Simulation summary

HgMg4ZnS4Se2 [Cm, no. 8], nitrogen substitutional on sulfur (N_S) (site 1 of 4), 1 out of 8 by r2SCAN -> calculated widest gap in the density of states around E_F 2.063 eV, calculated electronic gap between occupied and empty levels 0.000 eV
Ga2AlN3 [Immm, no. 71], zirconium substitutional on gallium (Zr_Ga), 1 out of 10 by PBE -> calculated widest gap in the density of states around E_F 1.616 eV, calculated electronic gap between occupied and empty levels 0.000 eV [lab value: Ga2AlN3 (alloy, P63mc): band gap 4.09 eV (film, photoluminescence peak)]
In2GaAl2As5 [Cm], neutral Ga-on-Al antisite (site 2 of 2), 30-atom cell by PBE0@PBE -> calculated widest gap in the density of states around E_F 1.523 eV, calculated electronic gap between occupied and empty levels 1.523 eV
rock-salt PbSe by rSCAN -> calculated widest gap in the density of states around E_F 0.701 eV, calculated electronic gap between occupied and empty levels 0.701 eV [lab value: band gap 0.26 eV (295 K, optical absorption edge)]
MgCd5S3Se3 [Pm], neutral S vacancy (site 3 of 3), 24-atom cell by HSE06@PBE -> calculated widest gap in the density of states around E_F 1.942 eV, calculated electronic gap between occupied and empty levels 1.942 eV
Cd3SeTe2 [P3m1], neutral Te vacancy (site 4 of 4), 36-atom cell by HSE06@PBE -> calculated widest gap in the density of states around E_F 1.170 eV, calculated electronic gap between occupied and empty levels 1.170 eV
Mo4SSeTe6 [P3m1, no. 156] by HSE06 -> calculated widest gap in the density of states around E_F 0.290 eV, calculated electronic gap between occupied and empty levels 0.290 eV
rutile GeO2 [P42/mnm] by PBE -> calculated widest gap in the density of states around E_F 1.822 eV, calculated electronic gap between occupied and empty levels 1.822 eV [lab value: band gap 4.68 eV (rutile)]
ordered AlP0.5As0.5 [R3m, no. 160], neutral missing aluminum atom (v_Al) (next to 1 As and 3 P), supercell of 28 atoms by HSE06+D3(BJ) -> calculated widest gap in the density of states around E_F 1.316 eV, calculated electronic gap between occupied and empty levels 0.534 eV, net spin magnetic moment per cell 2.999 μ_B, maximum local spin moment 0.294 μ_B
SnGe4STe4 [Cm], Sb substituting for Te (site 4 of 4), 1 in 12 by rVV10 -> calculated widest gap in the density of states around E_F 0.499 eV, calculated electronic gap between occupied and empty levels 0.000 eV
WMo3S7Se [P3m1, no. 156] by optB88-vdW -> calculated widest gap in the density of states around E_F 0.562 eV, calculated electronic gap between occupied and empty levels 0.562 eV
2H-WTe2 [P6_3/mmc, no. 194], arsenic substitutional on tellurium (As_Te), 1 out of 16 by PBE -> calculated widest gap in the density of states around E_F 0.475 eV, calculated electronic gap between occupied and empty levels 0.000 eV [lab value: WTe2 (1T' monolayer, Pmn21): band gap 0.06 eV (monolayer, film, doped, ARPES)]
InAl2N3 [Cm, no. 8], silicon substitutional on indium (Si_In) (site 1 of 2), dopant: Si, 16.7% by r2SCAN -> calculated widest gap in the density of states around E_F 2.626 eV, calculated electronic gap between occupied and empty levels 0.000 eV
tetragonal γ-LiAlO2, nitrogen substitutional on oxygen (N_O), dopant: N, 12.5% by B3LYP (remark: doubtful) -> calculated widest gap in the density of states around E_F 3.006 eV
FeSbO4 [Cmmm, no. 65], neutral missing iron atom (v_Fe), supercell of 24 atoms by r2SCAN0 (remark: doubtful: the moment doesn't fit the electron count, so bands are partly filled on this k-mesh) -> calculated widest gap in the density of states around E_F 0.431 eV, calculated electronic gap between occupied and empty levels 0.000 eV, net spin magnetic moment per cell 3.75 μ_B, maximum local spin moment 3.519 μ_B
HfSSe, neutral missing sulfur atom (v_S) in a sheet, with +2.4% equibiaxial in-plane strain applied to a 36-atom cell by PBEsol (remark: doubtful: the moment doesn't fit the electron count, so bands are partly filled on this k-mesh) -> calculated widest gap in the density of states around E_F 1.153 eV, calculated electronic gap between occupied and empty levels 0.000 eV